compound & symmetry & system & method & result & experimental value \\
\hline
rhombohedral Al4NPAs2 & R3m & - & r2SCAN & lattice parameter along the a axis 3.761 angstrom; cell parameter along the c axis 37.04 angstrom; D_calc 3.325 g/cc; mean distance to the closest neighbouring atom 2.220 angstrom & - \\
rhombohedral perovskite AlLaO3 & - & - & r2SCAN & D_calc 6.513 g/cc; mean distance to the closest neighbouring atom 2.027 angstrom; lattice parameter along the a axis 5.368 angstrom; cell parameter along the c axis 13.11 angstrom; average nearest-neighbor distance at the 3-coordinate La site 2.523 angstrom & density = 6.51 g/cm³ (pseudocubic perovskite, single crystal, 298 K), a = 3.78 Å (perovskite) \\
M'-type TaYO4 & - & (001) biaxial strain, ε = -2.25% & HSE06 & theoretical band gap 5.63 eV & TaYO4 (P2/c): optical gap = 5.1 eV (at an unstated temperature, from absorption and luminescence, on a powder) \\
orthorhombic HYO2 & Pnma & - & PBEsol & static dielectric constant 11.3 & - \\